crystal; symmetry; system; functional; remark; theoretical minimum direct energy gap [eV]; measured
Cl3 Cs2 I3 Pt1; R3m; -; GW (G₀W₀@PBE); -; 3.201; -
ordered Ba0.5Ca0.5HfO3; Imm2; -; PBE+U; -; 4.277; -
Ge3Si13; Cm; +0.8% biaxial strain in the (001) plane; GFN1-xTB (tight binding); -; 0.684; -
Hf1 O3 Sr1; Pm-3m; at 20 GPa; HSE06@PBE; -; 5.886; Hf1 O3 Sr1 (Pnma): band gap 6.1 eV (film, spectroscopic ellipsometry)
Al2 Cd1 Se2 Te2; C2; +1.5% (001) biaxial strain; DFT-PBEsol; -; 1.483; -
Ge1 S4 Sb2; -; two-dimensional (2D) nanosheet; DFT (LDA); doubtful: the gap is so narrow that the bands may be crossed or inverted; 0.388; -
Mg2 O3 Zn1; P-3m1; (0001) plane strained biaxially by +2.4%, remaining dimensions unchanged; PBEsol+U; -; 3.130; -
LiLuO2; I41/amd; -; HSE06@PBE; -; 6.446; -
InAl7N8; Pm; on the lattice of GaAl7N8; HSE06@PBE; -; 4.353; -
Ba1 O6 Pb1 Ti2; P4/mmm; -; LAK; -; 2.409; -
LiInO2; P-6m2; at 4 GPa, started as P3m1; PBE0@PBE; -; 3.247; -
Al1 Li1 S2; P3m1; (0001) plane strained biaxially by +3%, remaining dimensions unchanged; DFT-HSE06; -; 2.390; -
rhombohedral perovskite HgTiO3; R-3c; -; PW91; -; 1.472; -
HfZr3S8; P-4m2; at 3 GPa; DFT-PBE; -; 0.796; -
ordered Sn0.125Ge0.875S0.25Se0.75; Pm; +1.6% (001) biaxial strain; PBE0@PBE; -; 1.885; -
MoWS4; P-6m2; -; GFN1-xTB (tight binding); doubtful: it relaxed to a cell whose proportions differ from the given one's by over 8%; 1.124; MoWS4 (alloy, P63/mmc): smallest direct gap 1.92 eV (80 K, reflectance)
Hf2 O6 Pb1 Sr1; P4/mmm; in the SrCaHf2O6 lattice; DFT-PBE; -; 3.539; -
rock-salt CsCl; Fm-3m; -; GW (G₀W₀@PBE); -; 7.659; CsCl (CsCl type, Pm-3m): band gap 8.3 eV (mostly low-temperature values)
ordered Sb2Se1.5Te1.25S0.25; -; two-dimensional (2D) nanosheet; PBE+D3(BJ); -; 0.698; -
O6 Pb1 Sr2 Ti1; P4mm; [110], [001] shear strain component = +4.5%; GW (G₀W₀@PBE); -; 2.006; -
ordered Mg0.5Cd0.5Se; P3m1; +1.5% (11-20) biaxial strain; DFT-PBE; -; 1.185; -
In3 N8 Sc4 Y1; Pm; +2% (001) biaxial strain; DFT-HSE06; -; 2.240; -
PtPdSe4; P21/c; +3% uniaxial strain along [010]; DFT-PBEsol; -; 0.672; -
HfSnO4; Cmmm; +2% biaxial strain in the (001) plane; DFT-r2SCAN; -; 2.858; -
monoclinic AlNbO4; C2/m; -; DFT-PBE; -; 3.800; -
CdHgZn6S8; P3m1; +6.75% shear strain between [11-20] and [1-100]; GLLB-SC; -; 1.776; -
wurtzite AlP; P63mc; -; RPBE; -; 2.366; AlP (zincblende, F-43m): smallest direct gap 3.62 eV (298 K)
In3P2As; Cm; -1% biaxial strain in the (001) plane; HSE06@PBE; -; 0.958; -
Al1 O6 Sc3; Cm; +1.6% [010] uniaxial strain; DFT-PBEsol; -; 3.725; -
La2O3; P6/mmm; started as P321; GW (G₀W₀@PBE); -; 3.023; La2O3 (C-form, Ia-3): optical gap 5.6 eV (film, onset of strong absorption, UV absorption edge)
ordered InP0.5As0.5; P-4m2; -; DFT-PBE; -; 0.172; -
cuprite-type Ag2O; -; -; HSE03; -; 1.056; band gap 1.2 eV